First-principles data

| compound | space group | experimental value | theory | remark | enthalpy of formation [eV atom⁻¹] |
|---|---|---|---|---|---|
| NbW₂CN₂ | P-6m2, no. 187 | - | r2SCAN meta-GGA | - | -0.66 |
| Sr₂Bi | I4/mmm, no. 139 | - | GGA-PBEsol | - | -0.80 |
| ZrTa₂C₃ | P-3m1, no. 164 | - | GGA-PBE | doubtful: it includes the strain energy of another functional's geometry | -0.79 |
| wurtzite ZnS | P6₃mc, no. 186 | ZnS (phase not stated): formation enthalpy -1.065 eV/atom (298 K) | r2SCAN meta-GGA | - | -0.98 |
| ordered CuIn₀.₅Al₀.₅O₂ | R-3m, no. 166 | - | DFT-LDA | - | -1.70 |
| HfPdSi | F-43m, no. 216 | - | DFT-LDA | - | -0.80 |
| ordered Na₀.₇₅Li₀.₂₅Cl | Pm-3m, no. 221 | - | PET-OMAD-S (machine-learned potential) | - | -1.82 |
| TaTiCo₆ | P-6m2, no. 187 | - | GGA-PBE | - | -0.22 |
| CuIr | P-6m2, no. 187 | - | GGA-PBEsol | - | 0.14 |
| wurtzite ZnTe | P6₃mc, no. 186 | ZnTe (F-43m): formation enthalpy -30 kcal/mol (298 K) | GGA-PBEsol | - | -0.39 |
| CaTiO₃ | R-3, no. 148 | CaTiO3 (Pnma): formation enthalpy -3.4422 eV/atom (298 K) | GGA-PBE | - | -3.09 |
| Ga₂AlP₂N | Cm, no. 8 | - | rSCAN | doubtful: it includes the strain energy of another functional's geometry | -0.58 |
| ordered Ga₀.₅Sc₀.₂₅In₀.₂₅N | R-3m, no. 166 | - | PET-MAD-S 1.6 (machine-learned potential) | - | -0.61 |
| Ru₃Ag | P4/mmm, no. 123 | - | GGA-PBEsol | - | 0.36 |
| HgMgBi | P4/nmm, no. 129 | - | SevenNet-0 (machine-learned potential) | - | -0.11 |
| cristobalite-type BAsO₄ | I-4, no. 82 | - | r2SCAN meta-GGA | - | -1.85 |
| NiAs-type VP | - | formation enthalpy -255.2 kJ/mol, or -1.322 eV/atom (298 K, relative to red phosphorus) | r2SCAN meta-GGA | - | -0.89 |
| RhPtNiAl₃ | P4mm, no. 99 | - | PW91 | doubtful: it includes the strain energy of another functional's geometry | -0.88 |
| Sc2InYN4 | R-3m | - | GGA-PBE | - | -1.48 |
| C15 CaPd₂ | - | - | r2SCAN meta-GGA | - | -0.72 |
| SrLaBi | Imm2, no. 44 | - | SevenNet-0 (machine-learned potential) | - | -0.71 |
| Rh₂CuAl | P4/mmm, no. 123 | - | DFT-LDA | - | -0.52 |
| ordered Hg₀.₅Zn₀.₅S | P6₃mc, no. 186 | - | DFT-LDA | doubtful: it includes the strain energy of another functional's geometry | -0.55 |
| B2 RuGa | - | formation enthalpy -70.8 kJ/mol (powder, high-temperature direct synthesis calorimetry) | DFT-LDA | - | -0.30 |